Computed values

PBE0 predicts that NaYbS2 [R-3m] has a lattice constant a of 3.922 Å and a lattice constant c of 19.823 Å. In experiments on NaYbS2 (R-3m), a = 3.902, c = 19.91 Å (α-NaFeO2 type, X-ray diffraction). BEEF-vdW predicts that brucite Mg(OH)2 has a lattice constant a of 3.209 Å and a lattice constant c of 5.157 Å. In experiments on Mg(OH)2 (P-3m1), a = 3.15, c = 4.77 Å (brucite). PBE+D3 predicts that cubic Hf3N4 [I-43d] has a lattice constant a of 6.680 Å. As measured, Hf3N4 (I-43d) has a = 6.701 Å (Th3P4 type). optB88-vdW, Reuss's bound, as under hydrostatic pressure predicts that dwornikite (NiSO4·H2O) has a bulk modulus of 66 GPa. In the lab, it shows a bulk modulus of 60 GPa (monoclinic kieserite type (alpha), high-pressure crystallography). PBE0 predicts that Ti2CS [P63/mmc] has a lattice constant a of 3.176 Å and a lattice constant c of 11.165 Å. Measurements on Ti2CS (P63/mmc) find a = 3.21, c = 11.22 Å (MAX phase). DFT-PBE predicts that Pb3Bi2S6 [Cmcm] has a volume of 27 Å³ per atom. In the lab, it shows a volume of 25.89 Å³/atom (diffraction). r2SCANh gives spinel Fe2GeO4 (remark: in its own antiferromagnetic order) a magnetic moment of 0.0 μB per atom. MS2 gives NiSO4 [Cmcm] (remark: in its own antiferromagnetic order) a magnetic moment of 0.0 μB per atom. DFT-PBE gives Li2In2SiS6 [Cc] a computed least direct gap of 2.12 eV. In the lab, it shows a band gap of 3.61 eV. DFT-PBE predicts that Zn2MoO4(SeO3) [P21] has a volume of 15 Å³ per atom. As measured, Zn2MoO4(SeO3) (P21) has a volume of 13.87 Å³/atom (293 K, diffraction). DFT-r2SCAN predicts that wolframite-type MgMoO4 [P2/c] has an electronic permittivity of 4.49. PBE0 predicts that 1:2 ordered perovskite Ba3MgNb2O9 (remark: of the electrons alone, at long wavelengths) has a refractive index of 2.06 and a birefringence of 0.0294. r2SCANh predicts that Gd(NO3)(OH)2 [P2_1] has a spin moment of Gd of 6.91 μB. B3LYP gives K3Cu3Th2S7 [Cmcm] (on the r2SCAN structure) a computed least direct gap of 2.79 eV. In the lab, it shows an optical gap of 2.49 eV (at an unstated temperature, by optical spectroscopy). r2SCAN, Reuss's bound at 300 K gives cubic BAs [F-43m] a bulk modulus of 137 GPa. In the lab, it shows a bulk modulus of 148 GPa (zinc blende). AM05 gives KBO2 [R-3c] a volume of 15 Å³ per atom. Experimentally, it has a volume of 14.37 Å³/atom (diffraction).